Simulation summary

At the GGA-PBEsol level, LiBiSe3 [R-3c] shows an energy of formation of -0.24 eV per atom.
At the vdW-DF2 level, a sheet of S1 Se1 Sn1 (-0.75% in-plane uniaxial strain perpendicular to the shortest lattice vector) shows an energy relative to the unstrained cell of 0.396 meV/atom and a uniaxial stress, positive in tension of -0.372 N/m.
At the rev-vdW-DF2 level, tetragonal ScTaO4 (scandium tantalate) [P-4m2, #115] shows a volume of 10.6 Å³ per atom.
At the GGA-PBE level, tetragonal C1 Hf1 N1 Ti1 [P4/mmm, #123] (+0.75% (001) biaxial strain) shows a lowest optical phonon at the zone centre (negative if imaginary) of 215.6 cm⁻¹.
At the GFN1-xTB (tight binding) level, rhombohedral Al1 As4 Ga5 P2 [R3, #146] shows a volume of 23.1 Å³ per atom.
According to WC, NaTl-type lithium aluminide has a density of states within about 0.2 eV of the Fermi level of 0.178 states/eV per atom and a mean Fermi velocity of 5.539 10⁵ m/s.
At the r²SCAN level, trigonal Al2 As3 Ga1 [P3m1, #156] (+1% (0001) biaxial strain) shows a volume of 23.2 Å³ per atom.
At the GGA-PBEsol level, tetragonal Al6 Ni2 Pt1 Rh3 [P4mm, #99] (-1.5% (001) biaxial strain) shows a density of states within about 0.4 eV of the Fermi level of 0.372 states/eV per atom, an energy relative to the unstrained cell of 1.949 meV/atom and a mean in-plane stress, positive in tension of -1.851 GPa.
At the LDA level, monoclinic Ag6 Au1 In4 Ni1 [Cm, #8] shows a density of states within about 0.4 eV of the Fermi level of 0.361 states/eV per atom.
According to PBE0@PBE, Ga5Al3S8 [P3m1] (on the lattice of Ga5Al3Se8) has a calculated smallest direct gap of 2.549 eV.
According to GGA-PBE, Li6PAs [P4/mmm] has a density of states within about 0.2 eV of the Fermi level of 0.458 states/eV per atom.
According to PET-MAD-S 1.6 (machine-learned potential), Ti3PdSi4 [Pm] (-1% biaxial strain in the (001) plane) has a volume of 14.8 Å³ per atom.
According to MACE-MPA-0 (machine-learned potential), cubic Ta7 W1 [Im-3m, #229] has a shear modulus (Hill average) of 45.70 GPa, a Young's modulus (Hill average) of 128.4 GPa, an elastic constant C11 of 295.1 GPa, an elastic constant C12 of 187.6 GPa and an elastic constant C44 of 41.00 GPa.
At the MACE-MPA-0 (machine-learned potential) level, NaLaHf2O6 [Cmmm] shows an energy of formation of -3.41 eV per atom.
At the GGA-PBEsol level, α-nickel(II) sulfide (+1.2% (11-20) biaxial strain) shows a volume of 12.9 Å³ per atom. In the lab, unstrained NiS (P63/mmc) shows a volume of 13.71 Å³/atom (300 K, diffraction).
According to LDA, orthorhombic Cu1 O1 Tl1 [Cmcm, #63] (remark: doubtful: the gap is so narrow that the bands may be inverted) has a mean electron mass of 0.12 electron masses.